According to HSE06 hybrid DFT, zinc-blende CdTe in F-43m (temperature: 300) has a HSE06 lattice thermal conductivity κ_lat in the c direction at 300 K from the phonon Boltzmann equation of 6.85 W/(m K). Measurements on it find a thermal conductivity of 7.5 W/(m K) (300 K). At the HSE06 hybrid DFT level, SrCa₃O₄ in Cmmm (temperature: 300, grain: 20) shows a HSE06 lattice thermal conductivity κ_lat in the c direction at 300 K from the phonon Boltzmann equation of 10.12 W/(m K). According to HSE06 hybrid DFT, stannite CuZn2GaSe4 in I-42m (temperature: 300) has a HSE06 lattice thermal conductivity κ_lat in the c direction at 300 K from the phonon Boltzmann equation of 9.23 W/(m K). According to HSE06 hybrid DFT, NaTa₃O₈ in Ibam (temperature: 300) has a HSE06 lattice thermal conductivity κ_lat in the c direction at 300 K from the phonon Boltzmann equation of 2.69 W/(m K). According to HSE06 hybrid DFT, CaAl₂SiN₄ in I4̄2m (temperature: 300) has a HSE06 lattice thermal conductivity κ_lat in the c direction at 300 K from the phonon Boltzmann equation of 31.34 W/(m K). At the HSE06+D3 level, Al₄GeSb₂Te in I4̄2m (temperature: 300) shows a HSE06 lattice thermal conductivity κ_lat in the c direction at 300 K from the phonon Boltzmann equation of 28.84 W/(m K). According to HSE06 hybrid DFT, CuPdSbS3 in P212121 (temperature: 300) has a HSE06 lattice thermal conductivity κ_lat in the c direction at 300 K from the phonon Boltzmann equation of 2.50 W/(m K).